Calculated properties

[PBEsol] HfTi2N3 in P-3m1, -1.5% uniaxial strain along [0001]: lattice constant a = 3.072 Å, unit-cell parameter c = 7.311 Å, ρ_calc = 8.787 g/cm^3, mean distance to the closest neighbouring atom = 2.139 Å, shortest N–X distance (X in the first shell) = 2.112 Å, longest N bond length in the first coordination shell = 2.193 Å
[LDA] Cu3Ag3Sn2 in P4mm: D(E) averaged from about 0.2 eV below to about 0.2 eV above EF = 0.296 states/eV per atom
[PET-OMat-S+D3(BJ) (machine-learned potential)] WMoS4, sheet, +0.8% uniaxial strain along a shortest lattice vector (remark: without LO-TO splitting): highest optical phonon frequency at Γ = 453 1/cm
[PBE] GeY₂S₄ in I-4m2, no. 119: ρ_calc = 3.780 g/cm^3, mean distance to the closest neighbouring atom = 2.715 Å, lattice constant a = 5.500 Å, unit-cell parameter c = 11.00 Å, average Y-site bond length (6 nearest neighbors) = 2.737 Å
[HSE06+D3(BJ)-ATM] cubic SRO in Pm-3m, no. 221 (remark: doubtful): total magnetic moment per atom = 0.4 μB per atom [measured: SrRuO3 (orthorhombic distorted perovskite (GdFeO3 type), Pnma): saturation moment per atom 0.28 μB (high-field magnetization)]
[PBEsol] titanium nitride (TiN) in Fm-3m, no. 225, lattice parameters set to ZrN values: B0 = 83 GPa [measured: unstrained TiN (rock-salt, Fm-3m): bulk modulus 318 GPa]
[RPBE] W₃TaN₄ in P-3m1, no. 164: D(E) averaged from about 0.2 eV below to about 0.2 eV above EF = 0.298 states/eV per atom
[r²SCAN] La2Y2N3F3 in Pm: formation energy from the elements = -2.8 eV per atom
[PBE] Mn2SeTe in P-6m2, -0.5% biaxial strain in the (11-20) plane: lattice constant a = 3.911 Å, unit-cell parameter c = 6.307 Å, ρ_calc = 6.262 g/cm^3, mean distance to the closest neighbouring atom = 2.719 Å, shortest Te–X distance (X in the first shell) = 2.819 Å, longest Te bond length in the first coordination shell = 2.826 Å
[PBEsol] Hf3Si3N8 in P-6: formation energy from the elements = -1.2 eV per atom
[CHGNet 0.3.0 (machine-learned potential)] WSiC2 in P63mc, -3% uniaxial strain along [11-20]: cell volume per atom = 11 Å^3/atom
[PBEsol] LiNaO in P6₃/mmc, no. 194: calculated direct gap Eg,dir = 3.425 eV
[HSE06] SiSn in P6₃mc, no. 186, (0001) plane strained biaxially by +1%, remaining dimensions unchanged: calculated direct gap Eg,dir = 0.553 eV
[PBE+D3(BJ)] tin disulfide (SnS₂) in P4₂/nmc, no. 137 (remark: doubtful): mean high-frequency relative permittivity = 7.141, direction-averaged n(0) = 2.672 [measured: SnS2 (P-3m1): electronic permittivity 7.6 (in the basal plane), refractive index 2.85 (in the basal plane)]
[SevenNet-l3i5+D3(BJ) (machine-learned potential)] AlGa₂As₃ in I-4m2, no. 119, +3% uniaxial deformation along [110], cell otherwise fixed: strain energy = 5.899 meV atom⁻¹, uniaxial tensile stress (negative in compression) = 2.765 GPa
[PBEsol] Ni₄Ir₄Ge₃Si₅ in Pm, no. 6: cell volume per atom = 14 Å^3/atom